δ-TiH2 (space group Fm-3m) by r2SCAN meta-GGA (remark: doubtful: it includes the strain energy of another functional's geometry) => formation energy from the elements -0.54 eV/atom; vs measured: formation enthalpy -144.4 kJ/mol, or -0.4987 eV/atom (powder, experimental value quoted from a compilation)
intermetallic KIn2Ga (space group #216) by MACE-MPA-0 (machine-learned potential) => formation energy from the elements 0.02 eV/atom
GeSi2N4 (space group #6) by PBE+D3(BJ) (remark: doubtful: it includes the strain energy of another functional's geometry) => formation energy from the elements -0.81 eV/atom
Y4Hf3SnO14 (space group R-3m) by DFT-LDA (remark: doubtful: it includes the strain energy of another functional's geometry) => formation energy from the elements -3.74 eV/atom
Ti4N4SO (space group Cm) by MACE-MPA-0 (machine-learned potential) => formation energy from the elements -1.58 eV/atom
ordered InP0.4As0.4Sb0.2 (space group #119) by GGA-PBEsol => formation energy from the elements -0.15 eV/atom
GaInO3 (gallium indium oxide) (space group #8) by PBE+D3 (remark: doubtful: it includes the strain energy of another functional's geometry) => formation energy from the elements -1.67 eV/atom
tetragonal tin monoxide by PBE+D3 => formation energy from the elements -1.21 eV/atom; vs measured: formation enthalpy -286.2 kJ/mol (298 K)
ordered Ge0.1Si0.9 (space group #8) by SCAN (remark: doubtful: it includes the strain energy of another functional's geometry) => formation energy from the elements 0.01 eV/atom
Pd3PtGe4 (palladium platinum germanide) (space group #6) by r2SCAN+rVV10 (remark: doubtful: it includes the strain energy of another functional's geometry) => formation energy from the elements -0.46 eV/atom
ScInN2 (space group C2/m) by DFT-LDA => formation energy from the elements -1.14 eV/atom
Si8Ge3C5 (space group #119) by MACE-MPA-0 (machine-learned potential) => formation energy from the elements 0.22 eV/atom
CdMgMo2O8 (space group P2) by GGA-PBE => formation energy from the elements -1.98 eV/atom
ordered ZnSe0.75S0.25 (space group #215) by SevenNet-l3i5 (machine-learned potential) => formation energy from the elements -0.74 eV/atom
ZrHfN2O (space group #8) by r2SCAN meta-GGA => formation energy from the elements -2.47 eV/atom
InGa2AlO6 (space group Cm) by GGA-PBE (remark: doubtful: it includes the strain energy of another functional's geometry) => formation energy from the elements -1.98 eV/atom
Hf3ZrSe8 (space group P2/m) by GGA-PBE (remark: doubtful: it includes the strain energy of another functional's geometry) => formation energy from the elements -1.33 eV/atom
MoP (space group P-6m2) by GGA-PBEsol (remark: doubtful: it includes the strain energy of another functional's geometry) => formation energy from the elements -0.75 eV/atom
intermetallic CoRh2Ir (space group #25) by RPBE (remark: doubtful: it includes the strain energy of another functional's geometry) => formation energy from the elements 0.03 eV/atom
ordered NiS0.5Te0.5 (space group #160), two-dimensional structure, layer count 1 by MACE-MPA-0 (machine-learned potential) (remark: doubtful: it includes the strain energy of another functional's geometry) => formation energy from the elements -0.12 eV/atom
TiNbO4 (titanium niobium oxide) (space group #44) by GGA-PBEsol => formation energy from the elements -2.77 eV/atom
WN (space group P63mc) by GGA-PBEsol => formation energy from the elements -0.23 eV/atom; vs measured: WN (phase not stated): formation enthalpy -24 kJ/mol, or -0.124 eV/atom
HfTiSi2 (space group P21/m) by AM05 (remark: doubtful: it includes the strain energy of another functional's geometry) => formation energy from the elements -0.88 eV/atom
NbWMo2O8 (niobium tungsten molybdenum oxide) (space group #1) by r2SCAN+rVV10 (remark: doubtful: it includes the strain energy of another functional's geometry) => formation energy from the elements -2.22 eV/atom
ordered Ge1.5SnSi0.5N4 (space group #5) by PET-MAD-S 1.6 (machine-learned potential) => formation energy from the elements -0.18 eV/atom
LuS (lutetium monosulfide) (space group #194) by r2SCAN meta-GGA => formation energy from the elements -2.01 eV/atom; vs measured: LuS (Fm-3m): formation enthalpy -416.6 kJ/mol (powder, 298 K, Knudsen effusion mass spectrometry with Gibbs-Duhem integration)
intermetallic AuSn4 (space group #68) by PET-MAD-S 1.6 (machine-learned potential) => formation energy from the elements 0.03 eV/atom; vs measured: AuSn4 (η, PtSn4 type, Aea2): formation enthalpy -39.5 kJ/mol
ScAlO3 (scandium aluminate) (space group #161) by optB86b-vdW (remark: doubtful: it includes the strain energy of another functional's geometry) => formation energy from the elements -3.50 eV/atom
B27 titanium monosilicide by r2SCAN meta-GGA (remark: doubtful: it includes the strain energy of another functional's geometry) => formation energy from the elements -0.80 eV/atom; vs measured: formation enthalpy -164.6 kJ/mol, or -0.853 eV/atom (298 K)
MgZn2O3 (space group C2/m) by DFT-LDA => formation energy from the elements -2.09 eV/atom
1T-TiTe2 (space group P-3m1), sheet, 1 layer by MACE-MPA-0 (machine-learned potential) (remark: doubtful: it includes the strain energy of another functional's geometry) => formation energy from the elements -0.72 eV/atom
W2MoTaCN3 (space group #156) by PET-OMat-S (machine-learned potential) => formation energy from the elements -0.47 eV/atom